Calculated properties

* Ca2Mg4AsN3 in No. 8: DFT-PBE unit cell dimension a 14.50 Å, b lattice parameter 3.705 Å, lattice parameter c 6.623 Å
* SiGe in P-3m1, (11-20) surface, 5.9 Å film, hydrogen-capped: DFT (LDA) electron affinity (EA) 3.4 eV
* SnCu, (10-10) slab, approximately 7 Å thick: MS2 (remark: doubtful) D(E) averaged from about 0.2 eV below to about 0.2 eV above EF 0.468 states/eV per atom
* ReSSe in P-3m1, sheet, 2 layers: DFT (LDA) E_vac − EF 4.5 eV
* cubic AlN(110) slab in No. 216, d_slab = 9.3 Å: PBE0@PBE computed electronic band gap 4.6 eV; vs observed: bulk AlN (zinc blende, F-43m): band gap 5.34 eV (indirect)
* Pb4SeS3 in No. 221: DFT (LDA) mean atomic volume 25 Å^3/atom
* Na2PbO2 in P212121, (010) surface, 6.8 Å film: DFT-PBEsol ionization energy 3.8 eV
* Cd2V2O7 in No. 12: DFT-PBE formation energy -2.0 eV per atom
* Zr2Si3Ge(100) slab in No. 5, d_slab = 9.0 Å: DFT-PBE D(E) averaged from about 0.2 eV below to about 0.2 eV above EF 0.477 states/eV per atom
* sinoite (Si2N2O), (110) surface, d_slab = 18.9 Å: DFT-PBE nearest-neighbor distance averaged over all atoms 1.669 Å, geometric slab thickness excluding atomic radii 17.32 Å, min. internuclear distance 1.613 Å
* SnSSe in P3m1, sheet, 1 layer: r2SCAN+D3(BJ) computed electronic band gap 1.2 eV; vs observed: SnSSe (alloy, P-3m1): band gap 1.59 eV (nanostructure, diffuse reflectance)
* SbPbBiO6 in No. 149: PBE0@PBE computed E_LUMO − E_HOMO 2.575 eV
* InGa2P3 in I-4m2, (100) surface, 3.9 Å film: DFT (LDA) ionization energy 5.5 eV
* GaAlAs2 in No. 156: DFT-PBE formation energy -0.4 eV per atom
* GaIn3O6 in R3, Zr substituting for In (site 2 of 3), 1 in 12: DFT-PBEsol energy of substitution -4.3 eV
* Rh, (311) film, about 11 Å thick, with Co for the outermost Rh: DFT-PBEsol E_vac − EF 4.6 eV
* BaSrBi3Sb3 in No. 115: DFT-PBEsol density 8.315 g/cc, nearest-neighbor distance averaged over all atoms 3.478 Å, unit cell dimension a 4.919 Å, lattice parameter c 10.05 Å, average distance d_avg from Bi to the 12 nearest atoms 3.497 Å, average distance d_avg from Sb to the 12 nearest atoms 3.509 Å
* LaMnSi in P4/nmm, neutral Si vacancy, 24-atom cell: DFT-PBEsol mean outward NN displacement Δr around the defect -0.116 Å, largest atomic shift in the host crystal 0.116 Å
* SbAsF6 in Pm, Si substituting for As, 1 in 4: PBE+D3(BJ) unit cell dimension a 4.435 Å, b lattice parameter 7.242 Å, lattice parameter c 4.483 Å, average nearest-neighbor distance at the 3-coordinate dopant site 1.633 Å, lattice volume change on a per-atom basis 0.242 %
* HfPdBi in I4mm, (110) surface, 11.9 Å film: DFT-PBE E_vac − EF 3.9 eV
* bcc Sr: DFT-PBEsol (remark: doubtful: the average over energy may be far from the value at the Fermi level itself, and can even change the other way) D(E) averaged from about 0.4 eV below to about 0.4 eV above EF 1.298 states/eV per atom
* Sb2SeTe2 in R3m, sheet, 2 layers: PBE+D3(BJ) cleavage energy 0.5 J/m2
* InAlGa2P4(010) slab in No. 8, d_slab = 5.9 Å: PBE+D3(BJ) (remark: doubtful: it includes the strain energy of another functional's geometry) E_surf 0.9 J/m2
* RuAl, (110) film, about 11 Å thick, with Ti for the outermost Al: DFT-PBE D(E) averaged from about 0.2 eV below to about 0.2 eV above EF 0.714 states/eV per atom
* PtAu in No. 187: DFT-PBEsol D(E) averaged from about 0.2 eV below to about 0.2 eV above EF 0.518 states/eV per atom, mean magnitude of the group velocity on the Fermi surface 7.126 10⁵ m/s
* BiNbC2 in No. 160: PBE+D3(BJ) directional harmonic mean hole mass ⟨1/mh*⟩⁻¹ 0.594 m_0
* CoNi3O4 in P2/m, Cu substituting for Co, 1 in 4: DFT-PBEsol unit cell dimension a 5.081 Å, b lattice parameter 2.896 Å, lattice parameter c 5.089 Å, average nearest-neighbor distance at the 6-coordinate dopant site 2.119 Å, lattice volume change on a per-atom basis 0.190 %
* PtNiTe2 in No. 160: DFT (LDA) formation energy -0.1 eV per atom
* Zn2SSe in No. 160: HSE06@PBE computed max. energy gap near EF 2.581 eV, computed E_LUMO − E_HOMO 2.581 eV
* LiMoO3 in R-3c: PET-MAD-S 1.6 (machine-learned potential) mean atomic volume 10 Å^3/atom
* Pb3Se2Te(010) slab in No. 15, d_slab = 13.2 Å: rev-vdW-DF2 computed electronic band gap 0.7 eV
* Al2Ga2P3As in No. 38: DFT (LDA) directional harmonic mean hole mass ⟨1/mh*⟩⁻¹ 0.223 m_0